Calculated properties

Formula & Symmetry & Case & Theory & Remark & Result & observed \\
\hline
monoclinic SSb2SeTe & Pm & nanosheet, 1-layer & PBE+D3(BJ) & - & cleavage energy E$_{cl}$ 0.4 J m⁻² & - \\
MoSSe & P$\bar{6}$m2 & phosphorus substituting for selenium, sublattice concentration 1/8 & r²SCAN & doubtful & net μ$_{spin}$ per cell 0.124 Bohr magnetons; maximum local spin moment 0.020 Bohr magnetons & - \\
trigonal tellurium & - & - & PBE+D3(BJ) & - & atomic volume 33 Å³/atom & volume = 33.77 Å³/atom (diffraction) \\
FeB-type hafnium monosilicide & - & (001) surface plane, slab thickness = 10.4 Å & GGA-PBEsol & - & DOS near E$_F$ (about ±0.2 eV) 0.621 states/eV per atom & - \\
PdCd3 & Pm-3m & Co substituting for Pd, 1 in 8 & r²SCAN & doubtful & net μ$_{spin}$ per cell 1.749 Bohr magnetons; maximum local spin moment 1.938 Bohr magnetons & - \\
ZrWN$_2$ & P3 & hafnium substituting for zirconium (3-fold site), sublattice concentration 1/9 & GGA-PBEsol & - & unit-cell edge length a 5.210 Å; unit-cell edge length c 5.839 Å; average bond length at the dopant site (3 nearest neighbors) 2.093 Å; relative change in volume per atom -0.122 % & - \\
L12 AuAg$_3$ & Pm$\bar{3}$m & (111) surface plane, slab thickness = 7.2 Å & PBE+D4 & doubtful & DOS near E$_F$ (about ±0.2 eV) 0.479 states/eV per atom & - \\
MoNbO4 & P-421m & - & LDA & - & atomic volume 11 Å³/atom & - \\
CaZn$_5$ & P6/mmm & - & GGA-PBEsol & - & atomic volume 17 Å³/atom & - \\
BiSbSTe$_2$ & R3m & - & PBE+D3(BJ) & - & lowest zone-center optical phonon frequency (negative if imaginary) 46.93 cm-1 & - \\
BaSr$_4$Ta$_2$Nb$_2$O$_{15}$ & P3m1 & - & HSE06@PBE & - & calculated E$_{gap}$ 5.0 eV & - \\
GeSi5 & P3m1 & neutral Ge vacancy, 24-atom cell, Ge-rich & GGA-PBE & - & energy of formation 3.2 eV & - \\